## Na3Br3(ClO2)2 (C2/m, no. 12)
r²SCAN results
calculated direct band gap: 1.90 eV

## CsAsH2 (Cmcm)
r2SCAN+rVV10 results
calculated direct band gap: 1.86 eV

## YScCF2 (P3m1, no. 156)
HSE06 results
calculated direct band gap: 2.33 eV

## K2(N3)I (P4/mbm)
HSE06 results
calculated direct band gap: 5.27 eV

## ThW2O8 (I-4, no. 82)
HSE06 results
calculated direct band gap: 5.40 eV

## NaBi(IO3)4 (P21212)
HSE06 results
calculated direct band gap: 4.20 eV
calculated fundamental gap including spin–orbit effects: 3.67 eV

## AgSn4Te4I (I4/m, no. 87)
HSE06 results
calculated direct band gap: 0.91 eV

## GeHCl3 (P63, no. 173)
rev-vdW-DF2 results
calculated direct band gap: 4.26 eV

## Ag2HgGa2Te5 (Cm, no. 8)
HSE06+D3 results
calculated direct band gap: 0.45 eV
mass density: 6.59 g/cm³
E_compound − E_competing phases: 25 meV atom⁻¹

## CuNbCl6 (P1, no. 1)
HSE06 results
calculated direct band gap: 2.00 eV

## PtGeS (R3m, no. 160)
HSE06 results
calculated direct band gap: 1.04 eV

## NaBCl4 (I-4)
r²SCAN results
calculated direct band gap: 6.40 eV

## Hg2NbCl7 (Cc, no. 9)
HSE06 results
calculated direct band gap: 2.70 eV

## HgAsO3 (P-31m)
HSE06 results
calculated direct band gap: 2.92 eV
mass density: 6.86 g/cm³
E_compound − E_competing phases: -35 meV atom⁻¹

## Tl3MoO4(HTeO3)·2H2O (P-1, no. 2)
HSE06 results
calculated direct band gap: 3.80 eV
calculated fundamental gap including spin–orbit effects: 3.30 eV

## ErGeNbO6 (P312)
HSE06 results
remark: 4f levels left out
calculated direct band gap: 4.81 eV

## LiBaCoH6 (Cm)
HSE06 results
calculated direct band gap: 4.36 eV

## ThTiBr4Cl4 (C2, no. 5)
HSE06 results
calculated direct band gap: 3.16 eV

## NaTmTi2O6 (Pmn21, no. 31)
HSE06 results
remark: 4f levels left out
calculated direct band gap: 4.17 eV

## BaSrHfSnO6 (F-43m, no. 216)
HSE06 results
calculated direct band gap: 5.87 eV
mass density: 7.36 g/cm³
E_compound − E_competing phases: 19 meV atom⁻¹

## FrHBr2 (C2/m, no. 12)
PBEsol results
calculated direct band gap: 4.00 eV

## Ra2MgCl6 (Fm-3m)
HSE06 results
calculated direct band gap: 5.99 eV
mass density: 4.74 g/cm³

## (HBr)(HI)3 (R3, no. 146)
r2SCAN+rVV10 results
calculated direct band gap: 4.32 eV

## TiNbS6 (Cm, no. 8)
HSE06 results
calculated direct band gap: 1.11 eV

## Sb2O3 (Pccn, no. 56)
HSE06 results
calculated direct band gap: 3.25 eV
calculated fundamental gap including spin–orbit effects: 3.24 eV
mass density: 5.42 g/cm³
E_compound − E_competing phases: 10 meV atom⁻¹
experimental value: band gap 3.32 eV (powder, UV-Vis diffuse reflectance), optical gap 3.32 eV (taking the transition as direct, at an unstated temperature, by diffuse reflectance, on a powder), density 5.76 g/cm³ (valentinite)

## KCa(CO3)F (P-6m2, no. 187)
r²SCAN results
calculated direct band gap: 4.97 eV

## stibioclaudetite (SbAsO3)
HSE06+D3 results
calculated direct band gap: 4.56 eV
mass density: 5.24 g/cm³
E_compound − E_competing phases: -13 meV atom⁻¹

## cubic Pb2MgTeO6
HSE06 results
calculated direct band gap: 4.22 eV
mass density: 8.67 g/cm³
E_compound − E_competing phases: 25 meV atom⁻¹

## Rb3VO(CO3)(O2)2 (Cm)
HSE06 results
calculated direct band gap: 4.23 eV

## Rb3PdF5 (P4/mbm, no. 127)
HSE06 results
calculated direct band gap: 4.73 eV

## RbInTe2 (I4/mcm, no. 140)
HSE06 results
calculated direct band gap: 2.17 eV

## LaIrS6 (R-3)
PBEsol results
calculated direct band gap: 0.79 eV